Calculated properties

HfZrGe2 (R-3m), fixed HfTiGe2 cell by r²SCAN → intrinsic resistivity at 300 K 25.2 μΩ·cm
In3P2As (P-3m1) by GGA-PBEsol → intrinsic resistivity at 300 K 29.1 μΩ·cm
W3Ru5 (P-6m2) by r²SCAN → intrinsic resistivity at 300 K 24.1 μΩ·cm
Pt2AgCu (P4mm) by r²SCAN → intrinsic resistivity at 300 K 7.3 μΩ·cm
WRuIr2 (P4/mmm), fixed WRuNi2 cell by r²SCAN → intrinsic resistivity at 300 K 5.5 μΩ·cm
GeSi2C2Sn (P3m1) by GGA-PBEsol (remark: doubtful: the k-mesh, or the interpolation on it, may be too coarse) → intrinsic resistivity at 300 K 32.5 μΩ·cm
TiGaAl2 (I4/mmm) by GGA-PBEsol → intrinsic resistivity at 300 K 10.1 μΩ·cm
TiRu4Zn2Ge (P4/mmm) by r²SCAN → intrinsic resistivity at 300 K 19.3 μΩ·cm
Sr2ZnIn3 (Cm) by GGA-PBEsol → intrinsic resistivity at 300 K 34.3 μΩ·cm
SrMg2Y (Fm-3m) by GGA-PBEsol → intrinsic resistivity at 300 K 43.1 μΩ·cm
ZrIn6 (Fm-3m) by GGA-PBEsol (remark: doubtful: two programs disagree under PBEsol) → intrinsic resistivity at 300 K 33.2 μΩ·cm
SrPtCu4 (P-6m2) by r²SCAN → intrinsic resistivity at 300 K 9.9 μΩ·cm
TiTaInC (P-6m2), fixed TiVInC cell by GGA-PBEsol → intrinsic resistivity at 300 K 20.8 μΩ·cm
Ta2NbGeSi5 (C2) by r²SCAN → intrinsic resistivity at 300 K 33.8 μΩ·cm
Sc2AlSi2 (Immm) by r²SCAN → intrinsic resistivity at 300 K 19.3 μΩ·cm
V2CAl (R-3m), fixed V2CSn cell by GGA-PBEsol → intrinsic resistivity at 300 K 50.7 μΩ·cm; vs lab value: unstrained V2CAl (P63/mmc): resistivity 26 μΩ cm (295 K)